| formula | symmetry | theory | result | experimental value |
|---|---|---|---|---|
| Ru2MoCrN4 | P-6m2 | SevenNet-l3i5 (machine-learned potential) | G_VRH 89.90 GPa; Young's modulus (Voigt–Reuss–Hill average) 250.8 GPa; elastic constant C11 557.6 GPa; elastic constant C12 360.4 GPa; elastic constant C13 284.7 GPa; elastic constant C33 607.4 GPa | - |
| Ag₂Mn | No. 12 | SevenNet-0 (machine-learned potential) | G_VRH 20.29 GPa; Young's modulus (Voigt–Reuss–Hill average) 56.80 GPa; Voigt-Reuss-Hill Poisson ratio ν_VRH 0.400; longitudinal sound speed in the polycrystalline material 3.710 km/s; transverse wave speed cT in a polycrystalline solid 1.517 km/s; Debye temperature derived from elastic moduli 198.8 K | - |
| CO2 | Cmce | r²SCAN+rVV10 | G_VRH 5.83 GPa; Young's modulus (Voigt–Reuss–Hill average) 14.96 GPa; Voigt-Reuss-Hill Poisson ratio ν_VRH 0.284 | CO2 (Pa-3): Poisson's ratio 0.26 (80 K); CO2 (solid, Pa-3): Young's modulus 13.12 GPa (80 K) |
| Li₂NbS₄V | No. 187 | DFT (r2SCAN) | G_VRH 61.80 GPa; Young's modulus (Voigt–Reuss–Hill average) 149.4 GPa; elastic constant C11 199.1 GPa; elastic constant C12 52.59 GPa; elastic constant C13 34.27 GPa | - |